Computed values

Q: What does DFT-PBEsol give for palladium monogermanide (PdGe) in P2₁3?
A: The energy of formation is -0.4 eV/atom.

Q: What does r2SCAN+rVV10 give for the tin platinum sulfide SnPtS₄ in P2/m?
A: The mean electron mass is 0.51 m_e.

Q: What does DFT-PBEsol give for L10 FeNi ((001) biaxial strain, ε = -1%)?
A: The density of states within about 0.2 eV of the Fermi level is 0.641 states/eV per atom, the mean Fermi velocity is 4.557 10⁵ m/s, the spin polarisation near the Fermi level is -26.59 %, the largest spin moment on one atom is 2.495 μB, the energy relative to the unstrained cell is 2.251 meV/atom and the mean in-plane stress, positive in tension is -3.049 GPa.
Measurements on unstrained FeNi (alloy, Fm-3m) find an ordered moment of 2.6 μB (for Fe, neutron diffuse scattering).

Task: estimate the DFT (LDA) result for simple cubic arsenic.
Answer: mean Fermi velocity 16.92 10⁵ m/s

Q: What does PET-OMat-S+D3(BJ) (machine-learned potential) give for CdTeMoO₆ in P4̄2₁m ((001) biaxial strain, ε = +1.2%)?
A: The energy relative to the unstrained cell is 2.117 meV/atom and the mean in-plane stress, positive in tension is 1.956 GPa.

Q: What does DFT-PBEsol give for the zirconium iron germanide ZrFe₆Ge₆ in P6/mmm ((112̄0) biaxial strain, ε = -2.4%)?
A: The net moment is 0.5 μB/atom.

Q: What does PBE0@PBE give for ordered CdSe₀.₅Te₀.₅ in P3m1?
A: The computed band gap is 1.7 eV.

Task: estimate the DFT-PBEsol result for α-quartz SiO2 in P3221 (+3% uniaxial strain along [1-100]) (remark: without LO-TO splitting).
Answer: top optical phonon 1147 cm-1
When unstrained SiO2 (P3221) is measured, the highest zone-centre phonon is 1157 cm⁻¹ (1.5 K, infrared reflectivity fit).

Q: What does DFT-PBE give for TiSiCSn in Pmm2?
A: The net moment is 0.3 μB/atom.

Task: estimate the r2SCAN+rVV10 result for ordered AlSe₀.₇₅S₀.₂₅ in P3m1 (remark: without LO-TO splitting).
Answer: top optical phonon 471 cm-1

Q: What does DFT-PBE give for intermetallic NiV₂ in Fm3̄m?
A: The energy of formation is 0.5 eV/atom.

Q: What does rSCAN give for Al₃GaB₂As₆ in Cm ((001) biaxial strain, ε = -1.5%)?
A: The mean electron mass is 0.24 m_e.

Q: What does DFT-PBE give for the copper bismuth fluoride CuBiF₄ in R3̄m?
A: The computed smallest direct gap is 0.791 eV.

Q: What does DFT-PBEsol give for ordered Si₀.₅Ge₀.₅ in Pmma (+2.4% biaxial strain parallel to (100), zero out-of-plane strain) (remark: without LO-TO splitting)?
A: The top optical phonon is 458 cm-1.
In experiments on Si0.5Ge0.5 (diamond-type random alloy, Fd-3m), the highest zone-centre phonon is 490 cm⁻¹ (film, 300 K, Raman scattering).

Task: estimate the GFN1-xTB (tight binding) result for ordered AlP₀.₂₅As₀.₇₅ in R3m ((0001) biaxial strain, ε = -1.5%).
Answer: volume 21 Å³/atom

Task: estimate the PBE+U result for the strontium lutetium manganese oxide Sr₂Lu₂Mn₄O₁₁ in Cmmm.
Answer: volume 12 Å³/atom

Task: estimate the PBE+U result for thortveitite-type dimanganese diphosphate in C2/m.
Answer: volume 12 Å³/atom
As measured, it has a volume of 11.45 Å³/atom (diffraction).

Task: estimate the PET-OMat-S+D3(BJ) (machine-learned potential) result for tetragonal hafnium(IV) oxide.
Answer: lowest optical phonon at the zone centre (negative if imaginary) 77.87 cm⁻¹

Task: estimate the DFT-PBE result for the neodymium cobalt silicide NdCo₉Si₂ in I4₁/amd.
Answer: volume 12 Å³/atom

Task: estimate the SevenNet-l3i5 (machine-learned potential) result for the yttrium gold oxide Y₂AuO₄ in I4/mmm.
Answer: lowest optical phonon at the zone centre (negative if imaginary) -202.6 cm⁻¹

Q: What does DFT-PBE give for NbW5 in Cmmm (at 3 GPa)?
A: The density of states within about 0.2 eV of the Fermi level is 0.412 states/eV per atom.

Q: What does DFT-PBEsol give for ordered Hf₀.₅Zr₀.₅O₂ in P4/nbm?
A: The volume is 11 Å³/atom.

Task: estimate the PET-OMAD-S (machine-learned potential) result for Ti4GeSi7 in C2 (-1.5% uniaxial strain along [001]).
Answer: volume 14 Å³/atom

Q: What does DFT-PBE give for lead hafnium oxide (PbHfO₃) in R3m?
A: The lattice constant a is 5.879 Å, the lattice constant c is 7.319 Å, the density is 9.861 g/cm³, the mean distance to the nearest neighbour is 2.127 Å, the shortest distance from O to its first shell of neighbours is 2.039 Å and the longest distance from O to its first shell of neighbours is 2.161 Å.

Q: What does DFT-PBEsol give for the scandium indium aluminum nitride ScIn₂AlN₄ in P3m1 (remark: doubtful)?
A: The mean electronic relative permittivity is 6.936 and the long-wavelength refractive index (mean over directions) is 2.634.

Q: What does DFT (LDA) give for SiSSe in P3m1 (remark: doubtful: it includes the strain energy of another functional's geometry)?
A: The energy of formation is -0.5 eV/atom.

Q: What does SevenNet-0 (machine-learned potential) give for strontium diiodide (SrI₂) in Fm3̄m ((001) biaxial strain, ε = +3%)?
A: The volume is 46 Å³/atom.
As measured, unstrained SrI2 (Pbca) has a volume of 41.45 Å³/atom (diffraction).

Q: What does DFT-HSE06 give for a sheet of MoS2?
A: The computed smallest direct gap is 2.153 eV.

Q: What does DFT-PBE give for WVSe₂Te₂ in P3m1 (remark: doubtful: it includes the strain energy of another functional's geometry)?
A: The energy of formation is -0.4 eV/atom.

Task: estimate the DFT-PBEsol result for intermetallic LiMg₇ in P6̄m2.
Answer: lattice constant a 6.341 Å, lattice constant c 5.059 Å, density 1.669 g/cm³, mean distance to the nearest neighbour 3.117 Å, shortest distance from Li to its first shell of neighbours 3.109 Å and longest distance from Li to its first shell of neighbours 3.171 Å

Task: estimate the DFT-PBE result for CdBe4STe4 in Imm2.
Answer: volume 23 Å³/atom

Q: What does DFT-PBE give for ordered Mg₀.₅Cd₀.₅C₆ in P6/mmm (remark: doubtful: it relaxed to a cell whose proportions differ from the given one's by over 8%)?
A: The density of states within about 0.4 eV of the Fermi level is 0.145 states/eV per atom.